Computed values

- AlGa₂P₃ (space group I4̄m2), (001) plane strained biaxially by +3%, remaining dimensions unchanged: DFT-PBEsol (remark: without LO-TO splitting) ω_max(Γ) 414 cm^-1
- ordered Ge₀.₆₂₅Si₀.₃₇₅ (space group P3m1): GFN1-xTB (tight binding) (remark: without LO-TO splitting) ω_max(Γ) 430 cm^-1
- copper chromium disulfide (CuCrS₂) (space group R3m), ε_biax = +3% in the (0001) plane: DFT (r2SCAN) (remark: without LO-TO splitting) ω_max(Γ) 395 cm^-1
- VNbTe5 (space group Amm2): PET-OMat-S (machine-learned potential) (remark: without LO-TO splitting) ω_max(Γ) 231 cm^-1
- ordered Sn₀.₅Si₀.₅C (space group P6₃mc), uniaxial strain ε = -0.5% along [0001]: DFT-PBE (remark: without LO-TO splitting) ω_max(Γ) 863 cm^-1
- TaSbO₅ (space group Pmc2₁): PET-OMat-S (machine-learned potential) (remark: without LO-TO splitting) ω_max(Γ) 957 cm^-1
- InCu₃O₂ (space group R3̄m): DFT (r2SCAN) (remark: without LO-TO splitting) ω_max(Γ) 621 cm^-1
- CsKHfF6 (space group P3m1): PET-MAD-S 1.6 (machine-learned potential) (remark: without LO-TO splitting) ω_max(Γ) 570 cm^-1
- MgZnO2 (space group P-4m2): DFT-PBEsol (remark: without LO-TO splitting) ω_max(Γ) 603 cm^-1
- Ti2SiGe (space group Pmmm): PET-MAD-S 1.6 (machine-learned potential) (remark: without LO-TO splitting) ω_max(Γ) 376 cm^-1
- ScSbO₄ (space group I4₁/amd): DFT-PBEsol (remark: without LO-TO splitting) ω_max(Γ) 826 cm^-1
- MgZn₂SSe₂ (space group P3̄m1): PET-OMat-S (machine-learned potential) (remark: without LO-TO splitting) ω_max(Γ) 285 cm^-1
- ordered Hf₀.₂₅Zr₀.₇₅N (space group C2/m): DFT-PBEsol (remark: without LO-TO splitting) ω_max(Γ) 529 cm^-1
- Sn₃S₂Se (space group Immm): DFT-PBEsol (remark: without LO-TO splitting) ω_max(Γ) 195 cm^-1
- LiBaP (space group P6̄2m): PBE+D3(BJ) (remark: without LO-TO splitting) ω_max(Γ) 305 cm^-1
- CdTiPAs (space group R3m), ε_biax = +1% in the (0001) plane: PET-MAD-S 1.6 (machine-learned potential) (remark: without LO-TO splitting) ω_max(Γ) 423 cm^-1
- ordered Ta₀.₅Nb₀.₅VO₅ (space group Pm): DFT (r2SCAN) (remark: without LO-TO splitting) ω_max(Γ) 995 cm^-1
- ordered Sn₀.₂₅Si₀.₇₅ (space group P3m1), using the GeSi₃ cell parameters: PET-OMat-S (machine-learned potential) (remark: without LO-TO splitting) ω_max(Γ) 510 cm^-1
- Al₂Mo (space group Fmmm): PET-OMAD-S (machine-learned potential) (remark: without LO-TO splitting) ω_max(Γ) 323 cm^-1
- ordered WGe₀.₅Si₁.₅ (space group Cmmm), uniaxial strain ε = -3% along [100]: DFT-PBEsol (remark: without LO-TO splitting) ω_max(Γ) 444 cm^-1
- SiGe (space group Cm), at 1 GPa: DFT-PBEsol (remark: without LO-TO splitting) ω_max(Γ) 482 cm^-1; vs lab value: Si0.5Ge0.5 (diamond-type random alloy, Fd-3m): highest zone-centre phonon 490 cm⁻¹ (film, 300 K, Raman scattering)
- Ti₂CN (space group P4/mmm), P = 8 GPa: SevenNet-0 (machine-learned potential) (remark: without LO-TO splitting) ω_max(Γ) 558 cm^-1
- cubic gallium monoarsenide, ε_biax = +3% in the (001) plane: DFT-PBEsol (remark: without LO-TO splitting) ω_max(Γ) 251 cm^-1; vs lab value: unstrained GaAs (F-43m): highest zone-centre phonon 269 cm⁻¹ (far-infrared ellipsometry)
- Al₄NPAs₂ (space group Cm): DFT-PBE (remark: without LO-TO splitting) ω_max(Γ) 615 cm^-1